thiospinel MgCr$_{2}$S$_{4}$, using the CdCr$_{2}$S$_{4}$ cell parameters by DFT-HSE06 -> computed band gap 2.3 eV
delafossite LaCuO2 [R-3m], +0.75% biaxial strain in the (0001) plane by DFT-PBE -> volume 19 Å³ per atom [observed: unstrained LaCuO2 (R-3m): volume 18.10 Å³/atom (diffraction)]
NaLaTi$_{2}$O$_{6}$ [P4/mmm] by MACE-MPA-0+D3(BJ) (machine-learned potential) -> formation energy -3.3 eV per atom
PbRu$_{2}$ZrO$_{6}$ [P4/mmm] by DFT (LDA) -> largest spin moment on one atom 0.002 μB
NbWO4 [Cmmm], -1.6% uniaxial strain along [100] by DFT-PBE -> longest distance from Nb to its first shell of neighbours 2.066 Å, mean transverse strain 0.328 %
WSnS$_{2}$Te$_{2}$ [Imm2], +1% isotropic strain within the (100) plane by LAK -> density of states within about 0.4 eV of the Fermi level 0.357 states/eV per atom
HfPt$_{6}$Si$_{6}$ [P6/mmm] by PET-OMat-S (machine-learned potential) -> volume 16 Å³ per atom
Ti$_{2}$Pt$_{2}$GeSi [P$\bar{4}$m2], +0.75% isotropic strain within the (001) plane by DFT-PBEsol -> lattice constant a 4.186 Å, lattice constant c 5.830 Å, density 9.533 g/cm³, mean distance to the nearest neighbour 2.543 Å, shortest distance from Pt to its first shell of neighbours 2.528 Å, longest distance from Pt to its first shell of neighbours 2.574 Å
1T-TiSe$_{2}$ [P$\bar{3}$m1], at 0.5 GPa by PBE+D3(BJ) -> density of states within about 0.2 eV of the Fermi level 0.314 states/eV per atom, mean Fermi velocity 4.279 10⁵ m/s, Drude plasma energy (mean over directions) 2.901 eV, Drude plasma energy (in the basal plane) 3.180 eV, Drude plasma energy (along c) 2.240 eV, resistivity times mean free path, ρλ (mean over directions) 29.27 10⁻¹⁶ Ω m² [observed: TiSe2 (P-3m1) at ambient pressure: plasma energy 0.992 eV (single crystal, in the basal plane, 300 K, Drude-Lorentz fit to infrared reflectance)]
ordered Sn$_{0.1}$Si$_{0.4}$Ge$_{0.5}$ [R3m] by DFT-PBEsol -> density of states within about 0.2 eV of the Fermi level 0.072 states/eV per atom
GeCSi$_{2}$O$_{8}$ [P3], at 15 GPa by DFT-PBE -> mean electron effective mass 0.73 electron masses
Y2Sc2Al3N7 [R-3m], +3.6% shear strain between [1-100] and [0001] by PET-MAD-S 1.6 (machine-learned potential) -> energy relative to the unstrained cell 6.183 meV/atom, shear stress 5.046 GPa
ordered MoS$_{1.5}$Se$_{0.5}$ [P3m1], uniaxial [11$\bar{2}$0] strain of +3.6% by PBE+D3(BJ) -> mean transverse strain -0.691 %
YAl$_{2}$InN$_{4}$ [Cmmm] by DFT-PBE (remark: doubtful) -> hole mass (harmonic mean over directions) 0.592 m_e
LiAlO2 [R3m] by rigid-ion Morse (force field) -> volume 9 Å³ per atom [observed: LiAlO2 (P41212): volume 10.43 Å³/atom (345 K, diffraction)]
Ca$_{4}$Co$_{3}$F$_{14}$ [P$\bar{6}$2m] by DFT-r2SCAN -> net magnetic moment 0.1 μB per atom